Computed values

We ran HSE06 on the H<sub>O</sub> defect (site 3 of 4) in lanarkite-type dilead molybdate (1 in 20) and found that its calculated largest spacing between adjacent energy levels near the Fermi level is 2.183 eV, its calculated E<sub>gap</sub> (HOMO-LUMO) is 2.183 eV and its net spin magnetic moment per cell is 1 μ_B. Experimentally, undoped Pb2MoO5 (C2/m) has a band gap of 4.25 eV (single crystal, optical absorption edge).
When a (0 0 1)-oriented surface of FeCo<sub>4</sub>Ni<sub>4</sub> (I4/mmm) (3.5 Å film) is calculated with PBEsol, the workfunction is 4.9 eV.
We ran PBEsol on CuAgB<sub>2</sub>F<sub>10</sub> (P4) and found that its magnetic moment per atom is 0.1 Bohr magnetons per atom.
When Al substituting for In in Ti3InS6 (R-3) (1 in 4) is calculated with r2SCAN (remark: doubtful), the ΔE<sub>sub</sub> is 0.5 eV.
We ran GAM on a (0 1 0)-oriented surface of Ti<sub>2</sub>TaRu<sub>3</sub> (Cmmm) (6.5 Å film) and found that its density of states within about 0.2 eV of the Fermi energy is 0.873 states/eV per atom.
We ran HSE06 on Pt3Ge (I4/mcm) and found that its calculated energy band gap is 0.0 eV.
We ran PBEsol on a (110) thin film of CdZnS<sub>2</sub> (about 10 Å thick ({21-30} on the underlying hexagonal axes), with O for the outermost S) and found that its mean NN distance is 2.249 Å, its distance between the outermost atomic planes is 9.582 Å and its distance from a substituted site to the nearest host atom in the film is 1.857 Å.
When a two-dimensional structure of AuTlBr<sub>4</sub> (C2/m) (3 layers) is calculated with r2SCAN+rVV10, the mean NN distance is 2.606 Å, the distance between the outermost atomic planes is 16.34 Å and the mean interlayer distance is 6.427 Å.
When HfTa<sub>5</sub>W<sub>6</sub> (Immm) is calculated with PET-OMat-S (machine-learned potential), the lowest optical-branch frequency at the BZ center (negative for an imaginary mode) is 100.5 cm^-1.
We ran r2SCAN on Al₂GaInN₄ (010) (No. 12) (6.0 Å thick film) and found that its mean NN distance is 1.933 Å, its distance between the top and bottom atomic planes of the slab is 4.715 Å and its separation of the closest pair of atoms is 1.875 Å.
We ran r2SCAN+D3(BJ) on a neutral Pt-on-S antisite (site 3 of 6) in Nb2Pt3S6Se4 (P3m1) (45-atom cell, from the pure elements) and found that its ΔE<sub>f</sub> is 1.1 eV.
We ran LDA+U on the Li<sub>i</sub><sup>0</sup> defect in americium oxychloride (P4/nmm) (24-atom cell) (remark: doubtful) and found that its density of states within about 0.4 eV of the Fermi energy is 0.264 states/eV per atom and its spin polarization near E<sub>F</sub> is 100 %.
When the As<sub>Te</sub> defect in cadmium telluride (P4<sub>2</sub>/mnm) (1 in 16) is calculated with HSE06, the calculated largest spacing between adjacent energy levels near the Fermi level is 1.496 eV and the calculated E<sub>gap</sub> (HOMO-LUMO) is 0.000 eV. In experiments on undoped CdTe (F-43m), the band gap is 1.45 eV (bulk).
We ran LDA (VWN) on Mg<sub>2</sub>Ag<sub>3</sub>PdZn<sub>2</sub> (Fmmm) and found that its calculated energy band gap is 0.0 eV.
When the (11-20) surface of MgPbSSe (P-6m2) (8.0 Å film) is calculated with PBEsol, the calculated min. direct gap is 1.622 eV.
We ran r2SCAN on the Ag<sub>Sr</sub> defect in SrCa<sub>2</sub>WN<sub>4</sub> (Pmn2<sub>1</sub>) (1 in 4) and found that its net spin magnetic moment per cell is 1 μ_B and its maximum local spin moment is 0.215 μ_B.